With r²SCAN+D4, we obtain for NbI3Br2 (P-1) a V/N of 37.0 Å^3/atom.

With r²SCAN+rVV10, we obtain for Rb$_{2}$Se$_{3}$ (Cmc2$_{1}$, no. 36) a V/N of 33.0 Å^3/atom. Experimentally, it has a volume of 34.02 Å³/atom (diffraction).

Calculations on Ru$_{4}$VLaGe$_{3}$ (I4mm, no. 107) with DFT (r2SCAN) yield a V/N of 16.3 Å^3/atom.

With r²SCAN+rVV10, we obtain for CrBeCs$_{2}$Br$_{6}$ (P2$_{1}$/m, no. 11) a V/N of 33.8 Å^3/atom.

With r²SCAN+rVV10, we obtain for Hg$_{3}$Tl$_{2}$S$_{4}$ (Ibam, no. 72) (non-spin-polarized) a V/N of 25.8 Å^3/atom. As measured, Hg3Tl2S4 (C2/c) has a volume of 25.07 Å³/atom (293 K, diffraction).

Calculations on BeLi$_{2}$S$_{2}$ (P$\bar{4}$m2, no. 115) with DFT (PBE) yield a V/N of 14.7 Å^3/atom.

With DFT (r2SCAN), we obtain for VZnAgO$_{4}$ (I$\bar{4}$, no. 82) a V/N of 15.0 Å^3/atom.

Calculations on Pt$_{3}$La$_{2}$ (P4/mbm, no. 127) with DFT (r2SCAN) yield a V/N of 23.1 Å^3/atom.

With r²SCAN+rVV10, we obtain for Au$_{2}$BaSe$_{2}$ (C2/c, no. 15) a V/N of 28.9 Å^3/atom.

With DFT (r2SCAN), we obtain for Nb$_{3}$MgS$_{6}$ (R$\bar{3}$, no. 148) a V/N of 19.1 Å^3/atom.

With DFT (r2SCAN), we obtain for ZrNiGa (P63/mmc) a V/N of 15.9 Å^3/atom.

Calculations on Al$_{2}$Ga$_{2}$CaBa$_{2}$ (Immm, no. 71) with DFT (r2SCAN) yield a V/N of 31.4 Å^3/atom.

Calculations on matlockite (PbClF) (P4/nmm) with r²SCANh yield a V/N of 20.4 Å^3/atom. As measured, PbClF (P4/nmm) has a volume of 20.32 Å³/atom (diffraction).

Calculations on RhZn2 (Pnma) with DFT (r2SCAN) yield a V/N of 13.5 Å^3/atom.

Calculations on Ga$_{2}$BeMgTe$_{5}$ (P1, no. 1) with DFT (r2SCAN) yield a V/N of 30.2 Å^3/atom.

Calculations on Mg$_{3}$Er$_{5}$ (Im$\bar{3}$m, no. 229) (non-spin-polarized) with DFT (PBE) yield a V/N of 27.7 Å^3/atom.